Calculated properties

Ca1 Ge2 In2 [I4/mmm] / r²SCAN / net magnetic moment μ 0.00 μ_B/atom
As1 La1 Pd1 [P6₃/mmc] / r²SCAN / mass per unit volume 7.90 g/cm3 / cohesive energy per atom 5.03 eV/atom / electronic density of states at the Fermi level N(EF) 0.114 per eV per atom
Rb3CuS2 [R-3c] / r2SCAN+rVV10 / E_f -1.06 eV/atom
ordered BiI₁.₅Cl₁.₅ [F222] / r2SCAN+rVV10 / calculated Eg (direct) 2.76 eV
As1 Na1 Pd1 [I4/mmm] / r²SCAN / net magnetic moment μ 0.00 μ_B/atom
Al2 Cr1 Se4 [P4₂/mnm] / r²SCAN / mass per unit volume 3.84 g/cm3 / formation energy with respect to competing phases 63 meV/atom / cohesive energy per atom 3.84 eV/atom
Mn3 O8 Pd2 [C2/m] / PBE / calculated Eg (direct) 0.43 eV
K4 P2 Zn1 [R3̄m] / LAK / mass per unit volume 1.98 g/cm3 / formation energy with respect to competing phases -86 meV/atom
Be1 Tc1 Ti2 [Fm3̄m] / r²SCAN / cell volume per atom 14.0 Å³/atom
Al2 Ni1 Ru1 [Fm3̄m] / r²SCAN / E_f -0.73 eV/atom
As3 Ru1 [Im3̄] / PBE / cell volume per atom 19.7 Å³/atom
F1 Sb1 Sc1 Y1 [I4/mmm] / r2SCAN+rVV10 (remark: the magnetic order is undecided) / maximum local moment m_max 0.45 μ_B / magnetization 0.08 T / magnitude of the spin polarization at the Fermi level 55 % / energy change from FM to the most stable non-FM ordering -0.2 meV per magnetic atom
MnCl₂ (manganese dichloride) [P1̄] / r2SCAN+U / mass per unit volume 3.04 g/cm3 / formation energy with respect to competing phases 13 meV/atom; vs measured: MnCl2 (scacchite, R-3m): density 2.977 g/cm³ (298 K, specific gravity)
Cs1 Sm1 Te3 Zn1 [Cmcm] / PBE / E_f -1.12 eV/atom
Mg3TeS2 [Cmc21] / HSE06 / calculated Eg (direct) 3.77 eV
RbNbO₃ (rubidium niobate) [I4̄3m] / r2SCAN+rVV10 / net magnetic moment μ 0.00 μ_B/atom
Cr2 Na1 O8 Rb3 [P3̄m1], no spin / r²SCAN / mass per unit volume 3.57 g/cm3 / cohesive energy per atom 4.50 eV/atom
Cl4 Mn1 Zn1 [Fdd2] / a study of an altermagnet's splitting in HSE06 (with r2SCAN+U's k-mesh correction) / HSE06-calculated average altermagnetic (AM) splitting of opposite-spin bands 0.089 eV
Bi2TeS2 [Immm] / HSE06 / calculated electronic band gap 1.21 eV
Ba1 Ga2 Se6 Sn1 [P1] / r2SCAN+rVV10 / mass per unit volume 5.22 g/cm3 / formation energy with respect to competing phases 25 meV/atom / cohesive energy per atom 3.80 eV/atom; vs measured: Ba1 Ga2 Se6 Sn1 (trigonal, R3): density 5.253 g/cm³ (153 K, calculated from X-ray cell)
Fe1 Ge3 Mn4 [P3̄1m] / PBE / net magnetic moment μ 1.62 μ_B/atom; vs measured: Mn0.8Fe0.2Ge0.6 (alloy, P63/mcm): saturation moment per atom 1.312 μB (Sucksmith balance)
UTa3C2N2 [P-6m2] / r²SCAN / energy change from FM to the most stable non-FM ordering -43 meV per magnetic atom
F13 Tl5 Zn2 [I4/mmm] / r²SCAN / mass per unit volume 8.04 g/cm3 / formation energy with respect to competing phases 37 meV/atom / cohesive energy per atom 3.39 eV/atom
Mo1 Na1 O6 Si2 [C2/c] / r²SCAN / net magnetic moment μ 0.00 μ_B/atom